First-principles data

Ag1 Ge1 Li1 O3 in Pmm2; HSE06@PBE; calculated band gap: 1.9 eV
Al1 Ge1 Mo1 in P3$_{2}$12, (0001)-plane biaxial strain: +2.4%; GGA-PBEsol; calculated band gap: 0.0 eV
W2Mo2GeSi7 in Pm; GGA-PBE; calculated band gap: 0.0 eV
β-Si$_{3}$N$_{4}$ in P6$_{3}$/m, initialized in the P63/m phase; GGA-PBE; calculated band gap: 4.2 eV [lab value: Si3N4 (amorphous): band gap 5.0 eV (approximate value)]
Ca6 N2 P1 Sb1 in P4/mmm, fixed Ca$_{6}$N$_{2}$PAs cell; PBE0@PBE; calculated band gap: 2.1 eV
Ge, pressure: 1.5 GPa; HSE; calculated band gap: 1.0 eV
Cd4 S1 Se2 Te1 in Pm, uniaxial strain ∥ [010]: -0.75%; HSE06@PBE; calculated band gap: 0.9 eV
GeSiO4 in I41md, on the lattice of SnSiO4; SCAN; calculated band gap: 1.3 eV
Ag2ZnSiSe4 in I-4, +2% uniaxial strain along [100]; PBEsol+D3(BJ); calculated band gap: 0.6 eV
Te-I; r2SCAN+D3(BJ); calculated band gap: 0.3 eV [lab value: band gap 0.34 eV (at 10 K, by optical absorption, on a single crystal)]
Ga1 Nb1 Te2 in P$\bar{3}$m1; optB86b-vdW; calculated band gap: 0.0 eV
I1 Mg1 P1 Zn1 in P3m1, pressure: 4 GPa; HSE06@PBE; calculated band gap: 2.0 eV
Pb2MoO5 in C2/m; LDA; calculated band gap: 2.6 eV [lab value: band gap 4.25 eV (single crystal, optical absorption edge)]
Al2 La1 O6 Y1 in R32, (10$\bar{1}$0)-plane biaxial strain: -0.75%; PBE0@PBE; calculated band gap: 7.4 eV
2H-WSe$_{2}$, uniaxial strain ∥ [11$\bar{2}$0]: +3%; PBE0; calculated band gap: 2.0 eV [lab value: unstrained WSe2 (layer-type, P63/mmc): band gap 1.2 eV]
C2 Ge1 Si1 in R3m; PBE0@PBE; calculated band gap: 2.9 eV